DFT results

crystal, space group, case, theory, remark, theoretical band gap E_g [eV], experimental value
tetragonal potassium niobate, -, under uniaxial strain of -2% in the [001] direction, DD-r2SCANH, -, 3.43, -
RbH2I, "Pmmn, orthorhombic", -, EV93, -, 4.70, -
Pb2Hg3Te5, "I-4m2, tetragonal", at the lattice parameters of Cd2Hg3Te5, r2SCAN0, -, 1.46, -
C54 titanium disilicide, "Fddd, orthorhombic", "(010)-plane biaxial strain: +2%, cell clamped out of plane", HISS, -, 0.00, "unstrained TiSi2 (Fddd): band gap = 0 eV (a metal, no gap)"
RbO3Cl, R3m, on the lattice of CsO3Cl, HSE, -, 6.97, -
dinickel germanide, "P6_3/mmc, hexagonal", "(0001)-plane biaxial strain: +2%, cell clamped out of plane", HSE, -, 0.00, -
BeCd3S2Se2, R3m, +0.5% biaxial strain in the (10-10) plane, r2SCAN+rVV10, -, 1.27, -
monocalcium aluminate, "Fd-3m, cubic", -, HSE, -, 5.95, -
NbReS3Se, "P3m1, trigonal", -, SCAN+rVV10, doubtful: the cell isn't fully relaxed, 0.00, -
ZrAl2Si, "I4/mmm, tetragonal", -, LDA, -, 0.00, -
stannite BeCu2SnSe4, -, -, HSE, -, 0.71, -
Al2Se3, Cc, -, r²SCAN, -, 2.52, "band gap = 3.1 eV (α, monoclinic)"